Calculations on SrAcO2I (I4mm, tetragonal) with MACE-MPA-0+D3(BJ) (machine-learned potential) yield a bulk modulus K of 45 GPa.
With PET-OMat-S (machine-learned potential), we obtain for Ta2Nb2AsP7 (P1, triclinic) a bulk modulus K of 135 GPa.
When Bi2Te2Se (alloy, R-3m) is measured, the bulk modulus is 38.3 GPa (synchrotron powder diffraction). Calculations on Bi2Te2Se (C2/m, monoclinic) with rev-vdW-DF2 yield a bulk modulus K of 32 GPa.
Calculations on Ba2Ag4Sn3Ge (Amm2) with DFT-PBEsol yield a bulk modulus K of 61 GPa.
Calculations on AuCu4 (Immm) with PET-OMat-S (machine-learned potential) yield a bulk modulus K of 141 GPa.
Calculations on PtAgBi6 (R-3) with DFT (r2SCAN) yield a bulk modulus K of 47 GPa.
Calculations on GaAlSe3 (R3c, rhombohedral) with DFT-PBEsol yield a bulk modulus K of 80 GPa.
Calculations on MnFe3Ni6 (P2_1/m, monoclinic) with MEAM (force field) yield a bulk modulus K of 176 GPa.
With rVV10, we obtain for MnSbTe (P3m1) a bulk modulus K of 36 GPa.
With PET-OMAD-S (machine-learned potential), we obtain for Cd3Zn2S2Te3 (Imm2, orthorhombic) a bulk modulus K of 51 GPa.
Calculations on Mg2AlGa3S4Se4 (P1) with PET-OMAD-S (machine-learned potential) yield a bulk modulus K of 37 GPa.
With MEAM (force field), we obtain for Co6Pd (I4/mmm, tetragonal) a bulk modulus K of 212 GPa.
Calculations on MnCoGe (P-62m, hexagonal) with DFT-PBEsol yield a bulk modulus K of 172 GPa.
With PET-OMAD-S (machine-learned potential), we obtain for In4AlP5 (I-4m2) a bulk modulus K of 68 GPa.
With DFT-PBEsol, we obtain for Au2GeSb (Pmmn, orthorhombic) a bulk modulus K of 101 GPa.
Calculations on Pd2P (Cmc2_1, orthorhombic) with DFT-PBEsol yield a bulk modulus K of 166 GPa.
With PET-MAD-S 1.6 (machine-learned potential), we obtain for Cs2AgAuTe2 (P-6m2, hexagonal) a bulk modulus K of 25 GPa.
With PET-OMAD-S+D3(BJ) (machine-learned potential), we obtain for digallium pentatelluride (C2/m, monoclinic) a bulk modulus K of 34 GPa.
Calculations on Ta3Ni2 (I4/mmm, tetragonal) with DFT-PBEsol yield a bulk modulus K of 221 GPa.
With DFT-PBEsol, we obtain for Y3MnAl3Si2 (P-62m, hexagonal) (remark: not the ground state) a bulk modulus K of 98 GPa.
Calculations on Hf2TaGe2 (P4/mbm) with SevenNet-0 (machine-learned potential) yield a bulk modulus K of 155 GPa.
Calculations on ordered Hg0.5Zn0.5S (I-42d, tetragonal) with PET-OMAD-S (machine-learned potential) yield a bulk modulus K of 67 GPa.
Calculations on Mg4HfZrFe2Rh8 (I4/mmm, tetragonal) with SevenNet-l3i5 (machine-learned potential) yield a bulk modulus K of 144 GPa.
Calculations on Ba4LaO5 (I4) with SevenNet-l3i5 (machine-learned potential) yield a bulk modulus K of 56 GPa.